Computed values

DFT-PBEsol predicts that HfZr$_{3}$Se$_{8}$ in P-43m, no. 215 has an atomic volume of 23.2 Å³/atom.

DFT-PBE predicts that InGaAsBi in Pmm2, no. 25 (at the lattice parameters of InGaAsSb) has a K$_{0}$ of 52 GPa.

DFT-PBE gives TiZr$_{2}$Ge in R-3m, no. 166 (remark: not the ground state) an atomic volume of 19.2 Å³/atom.

DFT-PBE predicts that NbP in I41md (remark: without LO-TO splitting) has a maximum zone-center phonon frequency (no LO-TO splitting) of 381 1/cm. In experiments on it, the highest zone-centre phonon is 389.2 cm⁻¹ (non-centrosymmetric body-centred tetragonal (NbAs type), single crystal, 300 K, polarized micro-Raman).